Calculated properties

PBE predicts that hexagonal YScO3 (space group P6_3/mmc) ((10-10)-plane biaxial strain: -1.2%) has a volume of 13.5 Å³ per atom. LDA gives orthorhombic TiWO5 (space group Amm2) a volume of 12.6 Å³ per atom. LDA predicts that trigonal Al3NPAs (space group P3m1) ((0001)-plane biaxial strain: -1%) has a volume of 16.9 Å³ per atom. PBEsol gives AgIn2Sn2 (space group I4/mmm) (-1% uniaxial strain along [110]) a volume of 23.9 Å³ per atom. PBEsol gives monoclinic La2Si2O7 (space group P2_1/m) a volume of 14.6 Å³ per atom. When La2Si2O7 (P-1) is measured, the volume is 13.17 Å³/atom (diffraction). PBE predicts that SbTaC2 (space group P63mc) (remark: doubtful) has a volume of 20.4 Å³ per atom. PET-OMat-S (machine-learned potential) gives monoclinic EuGaO3 (space group C2/m) (+1.6% [100] uniaxial strain) a volume of 14.5 Å³ per atom. PBE gives Mg2CuZnS4 (space group P4mm) a volume of 16.8 Å³ per atom. WC predicts that orthorhombic ordered Ga0.25Sc0.75N (space group Pmm2) has a volume of 12.8 Å³ per atom. r2SCAN+rVV10 predicts that ZnPt (space group Pm-3m) has a volume of 14.0 Å³ per atom. Experimentally, ZnPt (P4/mmm) has a volume of 14.40 Å³/atom (diffraction). r2SCAN+rVV10 gives monoclinic RuO4 (space group C2/c) a volume of 14.2 Å³ per atom. PBEsol gives HfTi3O8 (space group Cm) (+2.4% biaxial strain in the (001) plane) a volume of 12.8 Å³ per atom. PBE+D3(BJ) gives hexagonal AlBN2 (space group P-6m2) (P = 0.5 GPa) a volume of 12.0 Å³ per atom. r²SCAN predicts that B-Ta2O5 has a volume of 12.0 Å³ per atom. Experimentally, Ta2O5 (Pmmm) has a volume of 12.73 Å³/atom (diffraction). PET-OMat-S+D3(BJ) (machine-learned potential) predicts that orthorhombic ordered Hf0.25Zr0.75O2 (space group Amm2) ((001)-plane biaxial strain: -0.5%) has a volume of 11.1 Å³ per atom. PBEsol+D3(BJ)-ATM gives tetragonal MgCl2 (space group P4_2/mnm) a volume of 21.0 Å³ per atom. As measured, MgCl2 (P-3m1) has a volume of 22.68 Å³/atom (diffraction). PBE+D3 gives orthorhombic Zn3SeTe2 (space group Cmc2_1) ((001)-plane biaxial strain: +4.5%) a volume of 28.9 Å³ per atom. PBEsol gives famatinite Cu3SbS4 (space group I-42m) a volume of 19.1 Å³ per atom. As measured, it has a volume of 19.55 Å³/atom (diffraction). MACE-MPA-0 (machine-learned potential) predicts that cubic Li4ZnCd3As4 (space group P-43m) (P = 6 GPa) has a volume of 18.6 Å³ per atom. PBE gives ScAuGe (space group P4/nmm) a volume of 22.2 Å³ per atom. Experiment gives ScAuGe (P63mc) a volume of 18.34 Å³/atom (diffraction). PBE predicts that Ge11Si (space group Cm) has a volume of 23.6 Å³ per atom. PBE predicts that hexagonal Ti6AlSiC4 (space group P-6m2) has a volume of 12.4 Å³ per atom. PET-OMat-S (machine-learned potential) gives alpha-ZrSi a volume of 17.7 Å³ per atom. In the lab, ZrSi (Pnma) shows a volume of 17.41 Å³/atom (diffraction). PBEsol predicts that rhombohedral ordered ZnS0.6Te0.4 (space group R3m) (-2% [11-20] uniaxial strain) has a volume of 22.3 Å³ per atom. SevenNet-0 (machine-learned potential) predicts that Hf2ZrNbN4 (space group P2/m) has a volume of 11.7 Å³ per atom. PET-MAD-S 1.6 (machine-learned potential) predicts that hexagonal MgTlGe (space group P6_3mc) has a volume of 26.5 Å³ per atom. PET-MAD-S 1.6 (machine-learned potential) predicts that tetragonal AgLaNb2O7 (space group I-4m2) (P = 10 GPa) has a volume of 13.5 Å³ per atom. Experiment gives AgLaNb2O7 (I41/acd) at ambient pressure a volume of 14.63 Å³/atom (diffraction). RPBE gives B2 ScAg (space group Pm-3m) a volume of 20.9 Å³ per atom. When ScAg (Pm-3m) is measured, the volume is 19.86 Å³/atom (diffraction). PBE predicts that tetragonal GeBiGaS4 (space group I-4m2) has a volume of 22.4 Å³ per atom. MACE-MPA-0 (machine-learned potential) predicts that NbWCr2N2 (space group P4/nmm) (+1.5% biaxial strain in the (100) plane) has a volume of 11.2 Å³ per atom. PBEsol gives cubic ZrO2 (space group Fm-3m) (P = 7.5 GPa) a volume of 10.5 Å³ per atom. Experiment gives ZrO2 (Fm-3m) at ambient pressure a volume of 11.34 Å³/atom (diffraction). PBEsol gives rhombohedral AuAg2PdIn (space group R3m) ((0001)-plane biaxial strain: -2.4%) a volume of 16.9 Å³ per atom.